r2SCAN meta-GGA gives RuMgAs (P-62m) a N(E) within ~0.2 eV of E<sub>F</sub> of 0.380 states/eV per atom.
r2SCAN meta-GGA predicts that CsRbI<sub>2</sub>Se<sub>6</sub> (Pm) has a volume per atom of 38.4 Å^3/atom.
DFT (PBEsol) predicts that SnSi3 (Cm) (+3% biaxial strain in the (001) plane, other dimensions held) has a theoretical band gap E<sub>g</sub> of 0.30 eV.
HSE06 hybrid DFT gives vacancy-ordered double perovskite Rb2SnBr6 (Fm-3m) a volumetric mass density of 3.946 g cm⁻³, a mean nearest-neighbour (NN) spacing of 2.889 Å, a length of lattice vector a of 10.90 Å and an average distance from the Sn site to its 6 nearest neighbors of 2.613 Å. As measured, it has a = 10.577 Å (single crystal, 101 K, single-crystal X-ray diffraction).
HSE06 hybrid DFT gives Tl2In3P3S3 (Pm) a theoretical band gap E<sub>g</sub> of 1.04 eV.
r2SCAN meta-GGA gives VMoSi (Ima2) a λ<sub>e</sub>-ph of 0.604 and an electronic mean free path ℓ at 300 K of 2.670 nm.
DFT (PBEsol) predicts that Sc4CS3 (Cmmm) has a N(E) within ~0.2 eV of E<sub>F</sub> of 0.315 states/eV per atom, a Hill-averaged shear modulus G<sub>H</sub> of 82.75 GPa, a VRH Young's modulus of 201.3 GPa, a Poisson's ratio (Voigt–Reuss–Hill average) of 0.216, a polycrystalline longitudinal sound velocity of 7.814 km/s and an isotropic aggregate V<sub>S</sub> of 4.700 km/s.
r2SCAN meta-GGA predicts that SrSb<sub>3</sub> (C2/m) has a volume per atom of 34.2 Å^3/atom.
r2SCAN+D3(BJ) predicts that LiGaO2 (I-42d) has a volume per atom of 10.6 Å^3/atom. Experimentally, LiGaO2 (Pna21) has a volume of 10.75 Å³/atom (diffraction).
PET-MAD-S 1.6+D3(BJ) (machine-learned potential) predicts that CaMgO<sub>2</sub> (R-3m) has a volume per atom of 11.3 Å^3/atom.
HSE06 hybrid DFT gives B<sub>2</sub>NP (P-4m2) (-1.2% biaxial strain parallel to (110)) a theoretical minimum direct energy gap of 2.156 eV.
SevenNet-l3i5 (machine-learned potential) gives B3 BeSe (+2.4% biaxial strain parallel to (111)) a lowest ω<sub>opt</sub>(Γ) (< 0 if imaginary) of 437.5 cm^-1.